{"formula": "SrLa2Al2TiO9", "sg": "P3c1", "xc": "DFT-HSE06", "theoretical band gap [eV]": 4.74}
{"formula": "Ga₂CuRh", "sg": "P4₂22", "xc": "r²SCAN+rVV10", "bulk modulus [GPa]": 173}
{"formula": "In₁₅PbSe₈S₁₆", "sg": "Pm", "xc": "HSEsol", "formation energy [eV per atom]": -0.59}
{"formula": "Cu₄Nb₅Si₄", "sg": "I4/m", "xc": "DFT-r2SCAN", "volume [Å³ per atom]": 14.3, "measured": "volume = 14.38 Å³/atom (diffraction)"}
{"formula": "Ir₂FeLi", "sg": "Fm3̄m", "case": "(110) surface plane", "xc": "DFT-r2SCAN", "work function [eV]": 4.37}
{"formula": "TaTi₇Mn₄Ni₄O₂₄", "sg": "R3", "xc": "DFT-r2SCAN", "formation energy [eV per atom]": -2.61}
{"formula": "SnBaO", "sg": "P4/nmm", "xc": "r²SCAN+rVV10", "density [g/cm³]": 6.31, "energy above competing phases [meV/atom]": 221, "cohesive energy [eV/atom]": 4.55, "states at Fermi level [per eV per atom]": 0.29}
{"formula": "Ni₂FeB", "sg": "Pnma", "xc": "DFT-r2SCAN", "shear modulus [GPa]": 80, "Young's modulus [GPa]": 214}
{"formula": "W₂TaGe", "sg": "P4/nmm", "xc": "DFT-r2SCAN", "formation energy [eV per atom]": -0.04}
{"formula": "CuAu-type IrNb", "xc": "DFT-PBEsol", "net magnetic moment [μB per atom]": 0.00}
{"formula": "Ra2ZrTaO6", "sg": "P63/mmc", "xc": "DFT-r2SCAN", "density [g/cm³]": 8.99, "energy above competing phases [meV/atom]": 34, "cohesive energy [eV/atom]": 6.63}
{"formula": "Ga3O4F", "sg": "P-3", "xc": "r²SCAN+rVV10", "net magnetic moment [μB per atom]": 0.00}